Simulation summary

According to rVV10, ScI3 in R-3, no. 148 ((0001) plane strained biaxially by +3%, remaining dimensions unchanged) has a strain-induced change in total energy of 8.877 meV atom⁻¹ and an average in-plane stress (tensile positive) of 1.150 GPa.
According to r²SCAN+D3(BJ)-ATM, Cd2SiS4 in I-42m, no. 121 has a volume of 24.3 Å3/atom.
At the r²SCAN+rVV10 level, CoPtGe2Si2 in R-3m shows a heat of formation of -0.29 eV atom⁻¹.
According to DFT-LDA, MgB2GeO6 in R-3 has an electron band mass of 1.02 m_0.
At the GGA-PBEsol level, MoRu3 in I4/mmm, no. 139 shows a room-temperature resistivity of 13.0 μΩ cm.
According to GGA-PBEsol, ZnCdAs2O7 in Cc has an electron band mass of 0.28 m_0.
According to GGA-PBEsol, CaP2N4 in Cc, no. 9 has a mean clamped-ion dielectric constant of 4.538 and a long-wavelength index of refraction (isotropic average) of 2.130.
At the rVV10 level, Ti3SeO5 in P31m, no. 157 (remark: doubtful: the cell is unstable against strain in DFT) shows a second-order elastic constant C11 of 113.4 GPa, a second-order elastic constant C12 of 187.3 GPa, a second-order elastic constant C13 of 6.19 GPa, a second-order elastic constant C33 of 27.58 GPa and a second-order elastic constant C44 of -7.93 GPa.
According to GW (G₀W₀@r²SCAN), Sr3Al2O6 in I4/mmm has a calculated lowest direct bandgap of 4.133 eV. Experimentally, Sr3Al2O6 (Pa-3) has a band gap of 6.3 eV.
According to EAM (force field), TiFe4Pd in F-43m (remark: without LO-TO splitting) has a highest Γ-point phonon frequency of 441 1/cm.
According to r²SCAN, Cu3Au-type PdCu3 has a room-temperature resistivity of 2.8 μΩ cm.
At the PET-OMat-S (machine-learned potential) level, V2Pd in Fd-3m shows a modulus of rigidity (Hill average) of 70.15 GPa, an aggregate Young's modulus Y (VRH) of 183.4 GPa, a relative energy vs. the P4/nmm polymorph of 102.3 meV atom⁻¹, an isotropic Poisson ratio (VRH) of 0.307, a longitudinal wave speed cL in a polycrystal of 5.520 km s⁻¹ and an aggregate shear-wave velocity VS of 2.912 km s⁻¹.
At the vdW-DF-cx level, CaZn2In in P4/mmm, no. 123 (remark: doubtful) shows a mean magnitude of the group velocity on the Fermi surface of 8.076 10⁵ m/s.
According to GGA-PBEsol, ZrZn2Ga in Fm-3m, no. 225 (remark: doubtful: the cell is unstable against strain in DFT) has a second-order elastic constant C11 of 69.14 GPa, a second-order elastic constant C12 of 113.5 GPa and a second-order elastic constant C44 of 8.30 GPa.
According to BEEF-vdW, NaCl2 in C2/m, no. 12 has a lowest zone-center optical phonon frequency (negative if imaginary) of 49.78 1/cm.
At the HSE level, Ta2V2CN in Pm, no. 6 shows a calculated Eg of 0.00 eV.
At the DFT-LDA level, α-Ti in P6_3/mmc, no. 194 (uniaxial strain ∥ [11-20]: -1%) shows a volume of 16.1 Å3/atom. In the lab, unstrained Ti (P63/mmc) shows a volume of 17.66 Å³/atom (diffraction).
According to LAK, HfNi4Pt in F-43m, no. 216 has a calculated Eg of 0.00 eV.
At the GGA-PBEsol level, Hg3TeS2 in C2 shows a calculated Eg of 0.86 eV.
According to MACE-MPA-0 (machine-learned potential), Ti3NbGa2N2 in P3m1, no. 156 has a volume of 13.3 Å3/atom.
At the r²SCAN level, K2SiH6 in Fm-3m, no. 225 shows a calculated Eg of 2.53 eV.
At the MACE-MPA-0 (machine-learned potential) level, MgCdHgZnTe4 in Pm, no. 6 shows a lowest zone-center optical phonon frequency (negative if imaginary) of 28.83 1/cm.
At the GGA-PBEsol level, Sc2PSe in P4/mmm, no. 123 shows a Debye temperature derived from elastic moduli of 473.3 K.
According to r²SCAN+SOC, Hf2Ge in I4/mcm (-3% biaxial strain in the (001) plane, other dimensions held) has an electronic DOS in a window of about ±0.2 eV centered on the Fermi energy of 0.378 states/eV per atom, a strain-induced change in total energy of 40.28 meV atom⁻¹ and an average in-plane stress (tensile positive) of -11.93 GPa.
At the GGA-PBEsol level, Co4Rh in I4/m, no. 87 ((001) in-plane biaxial strain of +2%) shows a volume of 11.4 Å3/atom.
At the EAM (force field) level, W2AuPd3 in Pmm2, no. 25 (uniaxial strain ∥ [001]: +2.4%) shows a volume of 16.5 Å3/atom.
At the HSEsol level, Ti3Zn2Sn in P4/mmm, no. 123 shows an electronic DOS in a window of about ±0.2 eV centered on the Fermi energy of 0.607 states/eV per atom.
At the GGA-PBEsol level, Fe2Ni3Cu in P4/mmm, no. 123 shows a second-order elastic constant C13 of 167.3 GPa, a second-order elastic constant C33 of 294.4 GPa, a second-order elastic constant C44 of 135.4 GPa, a maximum local spin moment of 2.546 Bohr magnetons, an isotropic Poisson ratio (VRH) of 0.302 and a longitudinal wave speed cL in a polycrystal of 6.002 km s⁻¹.
At the r²SCAN level, Al3InP3Sb in Pmm2, no. 25 shows a heat of formation of -0.51 eV atom⁻¹.
According to GGA-PBEsol, CaRhGeSi2 in I4mm, no. 107 has an electronic DOS in a window of about ±0.2 eV centered on the Fermi energy of 0.370 states/eV per atom, a free-carrier plasma energy averaged over all directions of 4.295 eV, a ħω_p,ab of 4.209 eV, an ωp ∥ c of 4.462 eV, a (ρλ)_avg over directions of 16.20 10⁻¹⁶ Ω m² and a bulk resistivity × MFP, basal plane of 16.54 10⁻¹⁶ Ω m².
According to GGA-PBEsol, Sn2Cd3S2Te3 in C2/m, no. 12 (at the lattice parameters of Sn2Ge3S2Te3) has a lowest zone-center optical phonon frequency (negative if imaginary) of 30.34 1/cm.
According to r²SCAN, Ga2S2Te in I4_1md, no. 109 ((110) in-plane biaxial strain of -0.75%) has a strain-induced change in total energy of 0.549 meV atom⁻¹ and an average in-plane stress (tensile positive) of -0.450 GPa.